Simulation summary

Formula & Symmetry & Case & expt. & Theory & Result \\
\hline
BaGe7P12 & R-3 & - & band gap 1.6 eV (powder, diffuse reflectance) & HSE & calculated widest band gap in the vicinity of the Fermi level 1.669 eV; calculated occupied-unoccupied gap 1.669 eV \\
In$_{3}$Ga$_{4}$AlN$_{8}$ & No. 160 & neutral indium vacancy ($\mathrm{V_{In}}$) (site 3 of 3), 48-atom simulation cell & - & HSE & calculated widest band gap in the vicinity of the Fermi level 0.645 eV; calculated occupied-unoccupied gap 0.645 eV; total spin moment per cell 3 μ_B; maximum site-projected spin moment 0.664 μ_B \\
Pb$_{7}$SeTe$_{6}$ & No. 2 & neutral lead vacancy ($\mathrm{V_{Pb}}$) (site 1 of 4), 28-atom simulation cell & - & WC & calculated widest band gap in the vicinity of the Fermi level 0.835 eV; calculated occupied-unoccupied gap 0.000 eV \\
InGa$_{3}$P$_{3}$As & No. 6 & - & - & evGW0@PBEsol & calculated widest band gap in the vicinity of the Fermi level 1.564 eV; calculated occupied-unoccupied gap 1.564 eV \\
CdHg3Zn2S6 & P3m1 & Mg substituting for Zn (site 2 of 2), 1 in 6 & - & HISS & calculated widest band gap in the vicinity of the Fermi level 1.647 eV; calculated occupied-unoccupied gap 1.647 eV \\
Zr2TiGeO8 & Imm2 & - & - & r2SCAN+rVV10 & calculated widest band gap in the vicinity of the Fermi level 2.632 eV; calculated occupied-unoccupied gap 2.632 eV \\
Bi3PS3 & P21/m & neutral Bi-on-P antisite, 28-atom cell & - & N12-SX & calculated widest band gap in the vicinity of the Fermi level 0.940 eV; calculated occupied-unoccupied gap 0.940 eV \\
cadmium silicon phosphide chalcopyrite & - & bismuth on the cadmium site ($\mathrm{Bi_{Cd}}$), sublattice concentration 1/10 & undoped CdSiP2 (I-42d): band gap 2.2 eV & GGA-PBEsol & calculated widest band gap in the vicinity of the Fermi level 0.501 eV; calculated occupied-unoccupied gap 0.000 eV \\
Ca3BPO3 & P63/mmc & Ni substituting for B, 1 in 6 & - & r2SCAN+rVV10 & calculated widest band gap in the vicinity of the Fermi level 1.816 eV; calculated occupied-unoccupied gap 0.000 eV \\
BaHfN2 & P4/nmm & Si substituting for N (6-fold site), 1 in 16 & undoped BaHfN2 (P4/nmm): band gap 2.17 eV (polycrystal, optical absorption edge) & HSE & calculated widest band gap in the vicinity of the Fermi level 0.648 eV; calculated occupied-unoccupied gap 0.000 eV; total spin moment per cell 1 μ_B; maximum site-projected spin moment 0.344 μ_B \\
Cd4SeTe3 & Pc & S substituting for Te (site 2 of 3), 1 in 12 & - & HSE & calculated widest band gap in the vicinity of the Fermi level 1.345 eV; calculated occupied-unoccupied gap 1.345 eV \\
LiSr2SiO4F & P21/m & Ga substituting for Si, 1 in 4 & - & r2SCANh & calculated widest band gap in the vicinity of the Fermi level 4.729 eV; calculated occupied-unoccupied gap 1.222 eV; total spin moment per cell 1 μ_B; maximum site-projected spin moment 0.474 μ_B \\
AlPSSe3 & P1 & - & - & r2SCAN0 & calculated widest band gap in the vicinity of the Fermi level 3.467 eV; calculated occupied-unoccupied gap 3.467 eV \\
BaZnO2 & Cmcm & neutral O vacancy (site 2 of 2), 32-atom cell & - & r2SCAN+D4 & calculated widest band gap in the vicinity of the Fermi level 2.200 eV; calculated occupied-unoccupied gap 2.200 eV \\
wolframite-type magnesium tungstate & - & - & band gap 4.06 eV (wolframite, monoclinic) & HSE & calculated widest band gap in the vicinity of the Fermi level 4.776 eV; calculated occupied-unoccupied gap 4.776 eV \\
YSeF & P63/mmc & I substituting for Se, 1 in 8 & - & vdW-DF3-opt1 & calculated widest band gap in the vicinity of the Fermi level 1.795 eV; calculated occupied-unoccupied gap 0.000 eV \\
LiO & C2/m & Mg substituting for Li, 4.17% Mg & undoped LiO (P63/mmc): optical gap 3.0 eV (powder, 295 K, UV/Vis diffuse reflectance) & r²SCAN & calculated widest band gap in the vicinity of the Fermi level 1.704 eV; calculated occupied-unoccupied gap 1.704 eV \\
InAl$_{3}$P$_{2}$Sb$_{2}$ & No. 35 & neutral antimony-on-indium antisite defect ($\mathrm{Sb_{In}}$), 32-atom simulation cell & - & DD-r2SCANH & calculated widest band gap in the vicinity of the Fermi level 0.740 eV; calculated occupied-unoccupied gap 0.740 eV \\
NaCaVO$_{4}$ & No. 63 & molybdenum on the vanadium site ($\mathrm{Mo_{V}}$), sublattice concentration 1/4 & - & HSE & calculated widest band gap in the vicinity of the Fermi level 3.428 eV; calculated occupied-unoccupied gap 1.755 eV; total spin moment per cell 1 μ_B; maximum site-projected spin moment 0.509 μ_B \\
Rb-Mg-Bi compound RbMg$_4$Bi$_3$ & P4/mmm & K-on-Rb substitution, substitution level 1/4 & - & HSE & calculated widest band gap in the vicinity of the Fermi level 0.983 eV; calculated occupied-unoccupied gap 0.983 eV \\
GaAl4PSb4 & Cm & - & - & HSE & calculated widest band gap in the vicinity of the Fermi level 1.081 eV; calculated occupied-unoccupied gap 1.081 eV \\
Sc$_{2}$GaAl$_{5}$N$_{8}$ & No. 8 & neutral aluminum vacancy ($\mathrm{V_{Al}}$) (site 3 of 4), 32-atom simulation cell & - & HSE & calculated widest band gap in the vicinity of the Fermi level 1.553 eV; calculated occupied-unoccupied gap 1.488 eV; total spin moment per cell 1 μ_B; maximum site-projected spin moment 0.512 μ_B \\
NaGaBr$_{4}$ (sodium tetrabromogallate) & No. 62 & - & - & DD-RSH-CAM & calculated widest band gap in the vicinity of the Fermi level 6.747 eV; calculated occupied-unoccupied gap 6.747 eV \\
kagome-staircase nickel orthovanadate & - & iridium on the vanadium site ($\mathrm{Ir_{V}}$), sublattice concentration 1/4 & undoped Ni3V2O8 (Kagome staircase, Cmce): band gap 2.29 eV (single crystal, 300 K, optical absorption) & HSE & calculated widest band gap in the vicinity of the Fermi level 2.214 eV; calculated occupied-unoccupied gap 2.214 eV; total spin moment per cell 12 μ_B; maximum site-projected spin moment 1.734 μ_B \\